First-principles data

At the PBE+D3(BJ) level, Br4 Ti1 (C2/c) (under biaxial strain of +1.2% in the (001) plane) (remark: doubtful) shows a reciprocal of the direction-averaged inverse hole effective mass of 0.951 m_e.
At the GGA-PBE level, w-BN (under biaxial strain of +1.2% in the (0001) plane) shows a calculated minimum direct band gap of 8.063 eV. Experimentally, BN (hexagonal (layered), P63/mmc) has a smallest direct gap of 6.42 eV (film, 300 K, photocurrent excitation spectroscopy).